First-principles data

With WC, we obtain for PdCs<sub>2</sub>I<sub>6</sub> in I4/mmm ((001) plane strained biaxially by +0.5%) a volume per atom of 39 Å³ per atom.
Calculations on Sn<sub>2</sub>Cu<sub>3</sub>Ni<sub>3</sub> in Pmm2 ([001] axis strained uniaxially by +2.4%) with SevenNet-0 (machine-learned potential) yield a volume per atom of 14 Å³ per atom.
With r2SCAN, we obtain for alpha′-Ag3In in Pm-3m a volume per atom of 18 Å³ per atom. Experimentally, it has a volume of 17.79 Å³/atom (diffraction).
With MACE-MPA-0 (machine-learned potential), we obtain for Ag<sub>3</sub>GdB in Pm-3m a volume per atom of 19 Å³ per atom.
Calculations on ReMo<sub>2</sub>WS<sub>8</sub> in P3m1 with PBE+D3(BJ) yield a volume per atom of 17 Å³ per atom.
With PBEsol, we obtain for Co<sub>2</sub>Pd in P-3m1 a volume per atom of 12 Å³ per atom.
Calculations on TiZrHf<sub>2</sub>O<sub>8</sub> in I-42m ([110] axis strained uniaxially by -1%) with r2SCAN yield a volume per atom of 11 Å³ per atom.
Calculations on PbTiSr<sub>2</sub>O<sub>6</sub> in P4/mmm (external pressure of 2.5 GPa) with PBEsol yield a volume per atom of 13 Å³ per atom.